Computed values

ReOs3Ir3 (#176), (21-31) face by r2SCAN => surface energy γ 3.37 J m-2
NbBO4 (I41/amd) by r²SCANh => formation energy per atom -2.82 eV per atom
cubic perovskite RbPaO3 by r²SCAN+rVV10 => ρ_calc 7.26 g cm⁻³, energy above the lowest-energy combination of other phases -160 meV/atom, cohesion energy 6.64 eV per atom
NaMgAlH6 (#150) by r2SCAN => ε_STH − ε_VBM 2.55 eV, energy gain upon hole self-trapping 0.74 eV
V16Mo16O87Te (Cm) by HSE06 => calculated Eg^SOC 1.28 eV
monoclinic WO2 (#14) by r2SCAN => formation energy per atom -2.10 eV per atom [expt.: formation enthalpy -563 kJ/mol (298 K)]
La3Pd20Ge6 (#225) by PBEsol => area-weighted mean surface energy from the Wulff construction 1.34 J m-2, equilibrium morphology flatness 1, equilibrium crystal shape (ECS) elongation 1, Wadell sphericity of the Wulff polyhedron 0.95, 5 nm particle formation energy -0.502 eV per atom
HfSnO4 (#13), (1 1 -1) face by r2SCAN => r2SCAN-calculated energy of nondissociative adsorption of H2 -0.24 eV
Ca4Ni3O10 (#14), (0 1 0) face, on: anion by r2SCAN => anion-site hydrogen adsorption energy ΔE_ads -2.52 eV
In2Se3 (#160) by r²SCAN+rVV10 => compression modulus 35 GPa [expt.: bulk modulus 40 GPa (3-layer polytype, powder, synchrotron XRD in diamond anvil cell)]
HfTa2C3 (#59) by r2SCAN => volume 11.5 A^3/atom
La12AlGe8Si3 (#38), (0 0 1) face by RPBE => nitrogen adsorption energy calculated with the RPBE functional -1.14 eV